Q: What does SG4 give for Al1 Ga3 Mg2 O8 (space group R-3m)?
A: The mean atomic volume is 10.2 A^3/atom.

Task: estimate the r2SCAN result for B8 Mn1 V5 (space group C2).
Answer: mean atomic volume 8.4 A^3/atom

Q: What does r2SCAN give for Au1 C2 Na1 (space group P4/mmm)?
A: The mean atomic volume is 18.1 A^3/atom.

Q: What does PBEsol give for C5 Ta3 V2 (space group I4/mmm)?
A: The mean atomic volume is 10.2 A^3/atom.

Q: What does r2SCAN give for Co1 Pd1 Pt4 (space group P4/mmm)?
A: The mean atomic volume is 14.6 A^3/atom.

Q: What does r2SCAN give for At2 Bi3 Li1 O4 (space group Amm2)?
A: The mean atomic volume is 21.8 A^3/atom.

Task: estimate the PBEsol result for Si2 W1 (space group Cmcm).
Answer: mean atomic volume 13.6 A^3/atom
Experimentally, Si2 W1 (I4/mmm) has a volume of 13.48 Å³/atom (diffraction).

Task: estimate the PET-OMat-S (machine-learned potential) result for Nb2 Ta1 W5 (space group Cmcm).
Answer: mean atomic volume 16.8 A^3/atom